formula	space group	system	theory	remark	highest optical phonon frequency at Γ [1/cm]	expt.
D022 niobium trialuminide	-	-	PBE	without LO-TO splitting	349	-
ThBiSe	P4/nmm, no. 129	-	SevenNet-l3i5 (machine-learned potential)	without LO-TO splitting	141	-
Pb3SnSeTe3	P4/mmm, no. 123	-	PBEsol	without LO-TO splitting	118	-
NiAs-type PtBi	P63/mmc	-	PET-OMat-S (machine-learned potential)	without LO-TO splitting	155	-
FeCo2Ni	I4/mmm, no. 139	-	SevenNet-l3i5 (machine-learned potential)	without LO-TO splitting	298	-
SrPbPBr	Pmm2, no. 25	-	r²SCAN	without LO-TO splitting	283	-
Mo6PtAl	P-4m2	-	EAM (force field)	without LO-TO splitting	333	-
HfSiC2	R3m	at 3 GPa	PBE	without LO-TO splitting	783	-
zinc oxide (ZnO)	-	-	PBE	without LO-TO splitting	509	highest zone-centre phonon = 551.7 cm⁻¹ (single crystal, 10 K, inelastic neutron scattering)
indium phosphide (InP)	-	-	SevenNet-0+D3(BJ) (machine-learned potential)	without LO-TO splitting	278	highest zone-centre phonon = 304 cm⁻¹ (at room temperature, by Raman scattering, on a single crystal)
IrCo3Si4	R3, no. 146	under biaxial strain of -2% in the (0001) plane	MACE-MPA-0 (machine-learned potential)	without LO-TO splitting	428	-
CuAu-ordered Ga2AsSb	P-4m2	-	PET-OMat-S (machine-learned potential)	without LO-TO splitting	231	-